DFT results

antifluorite Na2S (Fm-3m) by DFT (PBEsol) -> average volume per atom 23 Å³ per atom; vs measured: volume = 23.39 Å³/atom (diffraction)
MoW2TaC4 (Pmm2) by SevenNet-0 (machine-learned potential) -> average volume per atom 11 Å³ per atom
CaMgO2 (R-3m) by DFT (PBEsol) -> average volume per atom 11 Å³ per atom
Mo2Ta (I4/mmm) by DFT (PBE) -> average volume per atom 16 Å³ per atom
Al2InP3 (P3m1) by LAK -> average volume per atom 23 Å³ per atom
AlSrGeH (P3m1) by DFT (PBE) -> average volume per atom 20 Å³ per atom
LiI (Fm-3m) by DFT (PBEsol) -> average volume per atom 26 Å³ per atom; vs measured: volume = 27.00 Å³/atom (diffraction)
AlB2-type TiB2 (P6/mmm) by r2SCAN meta-GGA -> average volume per atom 9 Å³ per atom; vs measured: volume = 8.59 Å³/atom (diffraction)
Na2IF (P4/mmm) by DFT (PBEsol) -> average volume per atom 25 Å³ per atom
2H-MoSSe (P6_3mc), +2% (0001) biaxial strain by GFN1-xTB (tight binding) (remark: doubtful: it relaxed to a cell whose proportions differ from the given one's by over 8%) -> average volume per atom 20 Å³ per atom
4H-Ag, relaxed from P63/mmc by r2SCAN meta-GGA -> average volume per atom 17 Å³ per atom; vs measured: volume = 18.04 Å³/atom (diffraction)
Ir, under 10 GPa by r2SCAN meta-GGA -> average volume per atom 14 Å³ per atom; vs measured: Ir (Fm-3m) at ambient pressure: volume = 14.15 Å³/atom (diffraction)
tetragonal ZnF2 by DFT (PBEsol) -> average volume per atom 12 Å³ per atom; vs measured: volume = 11.55 Å³/atom (diffraction)
diamond cubic Si (Fd-3m), at 2 GPa by r2SCAN+rVV10 -> average volume per atom 20 Å³ per atom; vs measured: Si (Fd-3m) at ambient pressure: volume = 20.02 Å³/atom (300 K, diffraction)
AuLaGe (P6_3mc) by DFT-LDA -> average volume per atom 22 Å³ per atom; vs measured: volume = 23.45 Å³/atom (diffraction)
NbVC2 (P-6m2) by DFT (PBEsol) -> average volume per atom 12 Å³ per atom
AlScYN3 (P3m1), -3% (0001) biaxial strain by PW91 -> average volume per atom 11 Å³ per atom
rock-salt BaSe (Fm-3m), under 2 GPa by PW91 -> average volume per atom 35 Å³ per atom; vs measured: BaSe (Fm-3m) at ambient pressure: volume = 35.94 Å³/atom (diffraction)
TiTaRuAl (P4mm) by r2SCAN meta-GGA -> average volume per atom 16 Å³ per atom
MgAl2O4 spinel (Fd-3m) by DFT (PBEsol) -> average volume per atom 10 Å³ per atom; vs measured: volume = 9.42 Å³/atom (diffraction)
B2 AlCo (Pm-3m) by r2SCAN meta-GGA -> average volume per atom 11 Å³ per atom
Heusler GaNi2Sc by PET-OMAD-S (machine-learned potential) -> average volume per atom 13 Å³ per atom; vs measured: volume = 13.67 Å³/atom (diffraction)
fluorite CdF2 (Fm-3m), +0.8% (001) biaxial strain by AM05 -> average volume per atom 13 Å³ per atom; vs measured: unstrained CdF2 (Fm-3m): volume = 13.03 Å³/atom (diffraction)
Zr2CN (P-3m1) by r2SCAN meta-GGA -> average volume per atom 13 Å³ per atom
KZnSb (P63/mmc) by PET-OMAD-S (machine-learned potential) -> average volume per atom 30 Å³ per atom; vs measured: volume = 31.24 Å³/atom (diffraction)
alpha-Zr (P63/mmc), -1% biaxial strain in the (0001) plane by EAM (force field) -> average volume per atom 23 Å³ per atom; vs measured: unstrained Zr (P63/mmc): volume = 23.28 Å³/atom (diffraction)
rock-salt NbC (Fm-3m), under 1.5 GPa by RPBE -> average volume per atom 11 Å³ per atom; vs measured: NbC (Fm-3m) at ambient pressure: volume = 11.16 Å³/atom (diffraction)
AlZrC2 (R-3m) by DFT (PBEsol) -> average volume per atom 11 Å³ per atom
Al2BP3 (I-4m2), uniaxial strain ε = +1% along [100] by DFT (PBEsol) -> average volume per atom 17 Å³ per atom
ZnSe by DFT (PBEsol) -> average volume per atom 22 Å³ per atom; vs measured: volume = 22.55 Å³/atom (diffraction)
hexagonal Ag2O by DFT (PBE) -> average volume per atom 15 Å³ per atom; vs measured: Ag2O (Pn-3m): volume = 17.98 Å³/atom (diffraction)
MoCoRhCu (I-4m2) by DFT (PBEsol) -> average volume per atom 12 Å³ per atom